YSeI (Pmmn) (-1% biaxial strain in the (001) plane) was studied in LDA, where its volume equals 32.6 Å³ per atom.
Within WC, AlPO2S2 (P1) is found to have a volume of 18.4 Å³ per atom.
MgZn5O6 (P-3m1) (external pressure of 6 GPa) was studied in r2SCAN, where its volume equals 9.4 Å³ per atom.
wolframite-type ScTaO4 (P2/c) was studied in PET-OMat-S+D3(BJ) (machine-learned potential), where its volume equals 11.7 Å³ per atom.
LaRuSi3 (Fmm2) was studied in HISS, where its volume equals 17.7 Å³ per atom.
Within AM05, YCo2Ge2 (I4/mmm) is found to have a volume of 15.3 Å³ per atom.
Within r2SCAN, TiMoGeC3 (P3m1) is found to have a volume of 12.6 Å³ per atom.
Within HSE06+D3(BJ), β-V2O5 (P21/m) ((001) plane strained biaxially by +2.4%) is found to have a volume of 11.4 Å³ per atom. When unstrained V2O5 (Pmmn) is measured, the volume is 12.91 Å³/atom (diffraction).
AlB2N2P (P3m1) was studied in rVV10, where its volume equals 10.7 Å³ per atom.
WPt2Ni (I-4m2) was studied in EAM (force field) (remark: doubtful: it relaxed to a cell whose proportions differ from the given one's by over 8%), where its volume equals 14.5 Å³ per atom.
AuCuIn4 (P4/mmm) ((110) plane strained biaxially by +0.5%) was studied in HSE06, where its volume equals 22.6 Å³ per atom.
Within r2SCAN, BaMn2Pb2 (Fmmm) is found to have a volume of 28.8 Å³ per atom.
K2SrSnTe4 (I-42m) (under uniaxial strain of -0.75% in the [100] direction) was studied in PBEsol, where its volume equals 34.8 Å³ per atom.
WMo2S4Te2 (Cm) was studied in PET-OMat-S+D3(BJ) (machine-learned potential), where its volume equals 19.7 Å³ per atom.
Hf4InGeN2 (P-6m2) was studied in HSEsol, where its volume equals 15.6 Å³ per atom.
Ge3Sn (P-4m2) was studied in optPBE-vdW, where its volume equals 27.2 Å³ per atom.